Calculated properties

According to RPBE, stannite Cu2ZnSnS4 (+2.4% biaxial strain in the (100) plane) has an energy relative to the unstrained cell of 5.304 meV/atom and a mean in-plane stress, positive in tension of 1.603 GPa.
At the HSE06@PBE level, SnSiO4 (I41/amd, #141) shows a calculated smallest direct gap of 4.155 eV.
At the DFT (PBEsol) level, Au2AgSn (P-6m2, #187) shows a formation energy of -0.01 eV per atom.
According to DFT (PBE), Bi2ZrWO8 (C2, #5) (+2.4% biaxial strain in the (010) plane) (remark: doubtful) has a mean electron effective mass of 0.80 electron masses.
According to DFT (PBEsol), KCdI3 (Pm-3m, #221) has a volume of 40.3 Å³ per atom.
According to DFT (PBE), Te11Se (C2, #5) (-2% biaxial strain in the (001) plane) has a calculated band gap of 0.00 eV.
According to revPBE, MoMnZnAl9 (P-6m2) has a calculated band gap of 0.00 eV.
According to DFT (PBEsol), Zn2Cd4SeTe5 (Pmm2, #25) (+2.4% biaxial strain in the (010) plane) has a hole mass (harmonic mean over directions) of 0.121 m_e, an energy relative to the unstrained cell of 8.069 meV/atom and a mean in-plane stress, positive in tension of 1.824 GPa.
At the DFT (PBE) level, B2 NiAl (Pm-3m, #221) shows a density of states within about 0.2 eV of the Fermi level of 0.423 states/eV per atom, a mean Fermi velocity of 6.947 10⁵ m/s, a Drude plasma energy (mean over directions) of 7.144 eV and a resistivity times mean free path, ρλ (mean over directions) of 7.376 10⁻¹⁶ Ω m².
At the DFT-LDA level, SnSi3C2Ge2 (P3m1) shows a volume of 16.5 Å³ per atom.
According to EAM (force field), NiCu9 (P-6m2, #187) (+1% uniaxial strain along [11-20]) has a volume of 11.9 Å³ per atom.
At the DFT (PBEsol) level, TiSO5 (Pnma, #62) (-1.6% biaxial strain in the (001) plane) shows a lattice constant a of 10.93 Å, a lattice constant b of 5.171 Å, a lattice constant c of 6.689 Å, a density of 2.809 g/cm³, a mean distance to the nearest neighbour of 1.557 Å and a shortest distance from S to its first shell of neighbours of 1.461 Å. In the lab, TiSO5 (Pnma) shows a = 10.953, b = 5.152, c = 6.426 Å (298 K, diffraction, on the paper's own axes). In the lab, unstrained TiSO5 (phase not stated) shows a density of 2.96 g/cm³.
At the DFT (r2SCAN) level, Ga2PAs (P-4m2, #115) (+0.5% biaxial strain in the (100) plane) shows a static dielectric constant of 12.5.
According to DFT (PBE), In2GaAlO6 (P-6m2, #187) (at 9 GPa) has a lowest optical phonon at the zone centre (negative if imaginary) of 88.46 cm⁻¹.
At the DFT (PBEsol) level, Ti2SiGeN4O2 (P1) (+0.5% biaxial strain in the (001) plane) shows a lattice constant a of 5.190 Å, a lattice constant b of 5.696 Å, a lattice constant c of 5.671 Å, a density of 3.175 g/cm³, a mean distance to the nearest neighbour of 1.757 Å and a shortest distance from Si to its first shell of neighbours of 1.650 Å.
At the DFT (PBEsol) level, wurtzite HgTe shows a volume of 34.8 Å³ per atom. In the lab, HgTe (F-43m) shows a volume of 34.01 Å³/atom (diffraction).